Nb6Mo5Si (Immm, #71) was studied in r²SCAN, where its ΔHf equals -0.18 eV/atom.

Within r²SCAN, RbV2SbO8 (C2/m, #12) is found to have a ΔHf of -2.26 eV/atom.

TiTaAlN (P-6m2, #187) was studied in r²SCAN, where its ΔHf equals -1.04 eV/atom.

Within r²SCAN, HfCoNi2 (P4/mmm) is found to have a ΔHf of -0.33 eV/atom.

Within r2SCAN+U, Tl4Cu3F10 (I4/mmm) is found to have a ΔHf of -1.91 eV/atom.

GdRu2Ge2 (I4/mmm, #139) was studied in r²SCAN, where its ΔHf equals -0.69 eV/atom.

Mg4RhGa (I4/mcm) was studied in r²SCAN, where its ΔHf equals -0.29 eV/atom.

CuAg8 (Immm, #71) was studied in r²SCAN, where its ΔHf equals 0.04 eV/atom.

Within r2SCAN+rVV10, C10H18Cu3N4O16P4 (P-1, #2) is found to have a ΔHf of -0.84 eV/atom.

CeNpN2Te (I4mm, #107) was studied in r²SCAN, where its ΔHf equals -1.72 eV/atom.

SrPdZn2Al (Imm2) was studied in r²SCAN, where its ΔHf equals -0.46 eV/atom.

Na3LaPu2Se6 (C2/m, #12) was studied in r2SCAN+rVV10, where its ΔHf equals -1.85 eV/atom.

Rh5Sn7 (I4mm, #107) was studied in r²SCAN, where its ΔHf equals -0.45 eV/atom.

La3Mg7Al4 (C2/m, #12) was studied in r²SCAN, where its ΔHf equals -0.25 eV/atom.

Within r2SCAN+rVV10, Rb2TiVS4 (Fddd, #70) is found to have a ΔHf of -1.46 eV/atom.

In the lab, RuSb2 (Pnnm) shows a formation enthalpy of -50.4 kJ/mol (give or take 0.016, by direct synthesis calorimetry). marcasite-type RuSb2 (Pnnm) was studied in r²SCAN, where its ΔHf equals -0.29 eV/atom.

Within r²SCAN, Li2CuRhO4 (P2/m) is found to have a ΔHf of -1.36 eV/atom.

Within r²SCAN, Cs2Zr(PO4)2 (P-3m1, #164) is found to have a ΔHf of -2.82 eV/atom.

Y2PtAu (P21/m, #11) was studied in r²SCAN, where its ΔHf equals -1.16 eV/atom.

Au4ZnGa2 (R-3m) was studied in r²SCAN, where its ΔHf equals -0.13 eV/atom.

Within r²SCAN, Fe2RhGe (F-43m, #216) is found to have a ΔHf of -0.22 eV/atom.

Within r²SCAN, ZnSbAsO6 (P-31c, #163) is found to have a ΔHf of -1.45 eV/atom.

Within r²SCAN, Eu2Nb2O7 (C2/m, #12) is found to have a ΔHf of -3.12 eV/atom.

Sc3PtC4 (Immm, #71) was studied in r²SCAN, where its ΔHf equals -0.58 eV/atom.

Within r²SCAN, Ti5Ge4 (Pnma, #62) is found to have a ΔHf of -0.74 eV/atom.

CuScOTe (P4/nmm, #129) was studied in r²SCAN, where its ΔHf equals -1.83 eV/atom.

Within r²SCAN, Pd7CuP2 (I4/mmm, #139) is found to have a ΔHf of -0.38 eV/atom.

Within r²SCAN, YZr2Co2 (I4/mmm, #139) is found to have a ΔHf of -0.10 eV/atom.

Within r²SCAN, HgGeTeO6 (P312, #149) is found to have a ΔHf of -1.17 eV/atom.

Within r2SCAN+U, Ag3CuRh2O6 (C2/m, #12) is found to have a ΔHf of -0.72 eV/atom.

Rb2NiBr2Cl4 (I4/mmm, #139) was studied in r2SCAN+U+rVV10, where its ΔHf equals -1.24 eV/atom.

Within r²SCAN, Ba2ZnGe2 (C2/m, #12) is found to have a ΔHf of -0.57 eV/atom.